Relaxed structures from a DFT study of 2H-WSe2 (P63/mmc) with Ti on 12.5% of the W sites (2.0×10²¹ cm⁻³); bulk layered crystal, periodic array of neutral dopants, at the undoped r2SCAN+rVV10 lattice

They can include metastable forms, forms that only their symmetry keeps from distorting, and reference structures, such as a clean host or a free molecule. Many lattices were held, and may come from another functional.

A doped cell at another concentration (48 Se, 1 Ti and 23 W atoms), relaxed in r2SCAN+rVV10 on the undoped crystal's lattice:
72
Lattice="-9.9001 -5.7158 0 -9.9001 5.7158 0 0 0 -13.1509" pbc="T T T"
Se -11.544 -4.742 -11.509
Se -13.191 -1.888 -11.536
Se -9.894 -1.888 -11.536
Se -6.613 -1.925 -11.537
Se -18.158 0.938 -11.529
Se -14.863 0.936 -11.536
Se -8.222 0.937 -11.536
Se -4.928 0.938 -11.528
Se -11.543 0.965 -11.529
Se -13.216 3.792 -11.509
Se -9.87 3.792 -11.51
Se -6.573 3.792 -11.537
W -13.198 -3.776 -9.864
W -9.888 -3.777 -9.865
W -18.106 -0.974 -9.865
W -14.842 -0.959 -9.864
W -8.243 -0.959 -9.864
W -4.981 -0.975 -9.864
W -11.542 -0.936 -9.864
W -16.511 1.888 -9.864
W -13.223 1.876 -9.865
W -9.861 1.876 -9.865
W -6.575 1.889 -9.864
Ti -11.542 4.756 -9.865
Se -11.543 -4.743 -8.22
Se -13.191 -1.888 -8.192
Se -9.894 -1.888 -8.192
Se -6.612 -1.925 -8.192
Se -18.158 0.938 -8.201
Se -14.863 0.936 -8.193
Se -8.222 0.937 -8.193
Se -4.928 0.938 -8.201
Se -11.543 0.965 -8.2
Se -13.216 3.792 -8.22
Se -9.87 3.792 -8.22
Se -6.574 3.792 -8.193
Se -9.902 -3.811 -4.959
Se -6.601 -3.811 -4.957
Se -14.85 -0.952 -4.957
Se -11.55 -0.952 -4.957
Se -8.25 -0.952 -4.957
Se -4.949 -0.953 -4.959
Se -1.65 -0.952 -4.96
Se -13.2 1.907 -4.959
Se -9.9 1.907 -4.959
Se -6.6 1.905 -4.957
Se -3.299 1.905 -4.959
Se -8.251 4.762 -4.959
W -8.251 -4.764 -3.289
W -13.2 -1.906 -3.289
W -9.9 -1.906 -3.289
W -6.599 -1.905 -3.289
W -3.299 -1.905 -3.289
W -14.85 0.954 -3.289
W -11.55 0.954 -3.289
W -8.251 0.953 -3.289
W -4.949 0.952 -3.289
W -1.65 0.952 -3.289
W -9.901 3.811 -3.29
W -6.601 3.811 -3.289
Se -9.901 -3.811 -1.62
Se -6.601 -3.811 -1.621
Se -14.85 -0.952 -1.622
Se -11.55 -0.952 -1.621
Se -8.25 -0.952 -1.622
Se -4.949 -0.953 -1.62
Se -1.65 -0.952 -1.619
Se -13.2 1.907 -1.62
Se -9.9 1.907 -1.62
Se -6.6 1.905 -1.621
Se -3.299 1.905 -1.62
Se -8.251 4.763 -1.62

A doped cell (TiW7Se16), relaxed in r2SCAN+rVV10 on the undoped crystal's lattice:
{"group": "P-6m2", "cell": {"a": 6.6, "c": 13.151}, "sites": [["Se", "2g", 0, 0, 0.1302], ["Se", "2h", "1/3", "2/3", 0.373], ["Se", "6n", 0.3336, 0.1668, 0.3731], ["Se", "6n", 0.5002, 0.0004, 0.1248], ["Ti", "1c", "1/3", "2/3", 0], ["W", "1b", 0, 0, 0.5], ["W", "3j", 0.3248, 0.1624, 0], ["W", "3k", 0.0002, 0.5001, 0.5]]}
